According to sX-LDA, 1T-zirconium diselenide has a computed minimum vertical band gap of 1.536 eV. When it is measured, the smallest direct gap is 1.61 eV.

At the HSE06 hybrid DFT level, Y2Se3 (C2/m) shows a computed minimum vertical band gap of 2.537 eV.

At the GW (G0W0 from LDA) level, fluorite-type strontium chloride (biaxially strained by +2.4% in the (111) plane) shows a computed minimum vertical band gap of 7.838 eV. As measured, unstrained SrCl2 (Fm-3m) has a band gap of 7.5 eV.

According to ωB97X, CuAu-type copper gallium diselenide has a computed minimum vertical band gap of 5.299 eV. As measured, CuGaSe2 (chalcopyrite, I-42d) has a band gap of 1.7 eV (298 K).

At the HSE06 hybrid DFT level, MoN2 (P63/mmc) (at 7.5 GPa) shows a computed minimum vertical band gap of 1.680 eV.

According to BLYP, AgInTe2O8 (C2/m) (+3% biaxial strain in the (001) plane, other dimensions held) has a computed minimum vertical band gap of 0.639 eV.

According to DD-r²SCANH, BaSnF₄ (barium tetrafluorostannate) (Amm2) (constrained to the BaGeF₄ lattice) has a computed minimum vertical band gap of 7.142 eV.

According to HSE06 hybrid DFT, Cd2Si2PSbAs2 (C2) (+2% uniaxial strain along [010], other dimensions held) has a computed minimum vertical band gap of 1.180 eV, a strain energy of 3.093 meV/atom and a σ_uniaxial (tensile > 0) of 1.990 GPa.

At the HSE06 hybrid DFT level, Ag2CdZrTe4 (I-42m) shows a computed minimum vertical band gap of 1.572 eV and a hole eff. mass (directional harmonic avg.) of 0.741 mₑ.

According to HSE06 hybrid DFT, Zn₄HgS₃Se₂ (R3m) has a computed minimum vertical band gap of 1.178 eV.

At the HSE06 hybrid DFT level, SnBaK₂I₆ (R3) (+0.8% uniaxial deformation along [112̄0]) shows a computed minimum vertical band gap of 3.662 eV, a strain energy of 0.103 meV/atom and a σ_uniaxial (tensile > 0) of 0.083 GPa.

At the MGGAC level, Cd5SSe4 (R3m) shows a computed minimum vertical band gap of 1.756 eV.

At the DFT-LDA level, Hg₂Te₂Se₃S (Cm) (biaxially strained by +0.75% in the (001) plane) shows a computed minimum vertical band gap of 0.484 eV.

According to HSE06 hybrid DFT, AlIn₅As₆ (P3m1) has a computed minimum vertical band gap of 0.691 eV.

At the r2SCAN meta-GGA level, AlGa₄InAs₆ (P3m1) shows a computed minimum vertical band gap of 0.664 eV.

At the HSE06 hybrid DFT level, BaCa4Te5 (C2/m) shows a computed minimum vertical band gap of 2.743 eV.